Simulation summary

Within HSE06, CdFe2Te4 [I-4, No. 82] is found to have a calculated smallest direct gap of 1.51 eV, a calculated energy gap including spin-orbit interaction of 1.26 eV, a ρ of 5.37 g/cm^3 and a formation energy ΔE_cp relative to the most competing phases of 161 meV/atom. diiron nickel tetraoxide (NiFe2O4) [C2/m, No. 12] was studied in HSE06, where its calculated smallest direct gap equals 2.52 eV and its ρ equals 5.41 g/cm^3. Experimentally, NiFe2O4 (Fd-3m) has a density of 5.38 g/cm³ (theoretical (fully dense) density). Within HSE06, Tl2YCuSe3 [P63/mmc] is found to have a calculated smallest direct gap of 1.69 eV and a calculated energy gap including spin-orbit interaction of 0.78 eV. Within HSE06, MgSO4·4H2O [P1, No. 1] is found to have a calculated smallest direct gap of 7.33 eV. Within HSE06, KNaMoO2F4 [P4/nmm, No. 129] is found to have a calculated smallest direct gap of 3.34 eV. MgB2O4 [I-4] was studied in HSE06, where its calculated smallest direct gap equals 8.90 eV. Within r²SCAN+U, CaNiScO4 [P2_1/c, No. 14] is found to have a calculated smallest direct gap of 0.23 eV. MgCd2Ge3P6 [I-42d, No. 122] was studied in HSE06, where its calculated smallest direct gap equals 2.01 eV, its ρ equals 4.05 g/cm^3 and its formation energy ΔE_cp relative to the most competing phases equals 0 meV/atom. AgSbTeS [Pnma] was studied in HSE06, where its calculated smallest direct gap equals 1.70 eV and its calculated energy gap including spin-orbit interaction equals 1.54 eV. Cu2MgSnS4 [I-4] was studied in HSE06, where its calculated smallest direct gap equals 1.54 eV. Experiment gives Cu2MgSnS4 (I-4) a band gap of 1.55 eV (film, optical absorption). BaBiSbSe2 [Cm, No. 8] was studied in r²SCAN, where its calculated smallest direct gap equals 1.04 eV. Within r²SCAN+rVV10, MgZrAs2Se6 [R-3m] is found to have a calculated smallest direct gap of 0.99 eV. Within r²SCAN+rVV10, CsTl3Cd6Te8 [P-3m1, No. 164] is found to have a calculated smallest direct gap of 1.23 eV. SrSc2SiO6 [P4/nmm, No. 129] was studied in r²SCAN, where its calculated smallest direct gap equals 2.38 eV. Within r²SCAN+U+rVV10, GeW2O7 [C2] is found to have a calculated smallest direct gap of 0.76 eV. Bi2WO6 [Aea2] was studied in HSE06, where its calculated smallest direct gap equals 3.55 eV, its calculated energy gap including spin-orbit interaction equals 3.52 eV, its ρ equals 9.12 g/cm^3 and its formation energy ΔE_cp relative to the most competing phases equals -37 meV/atom. Experimentally, Bi2WO6 (Pca21) has a density of 9.5 g/cm³.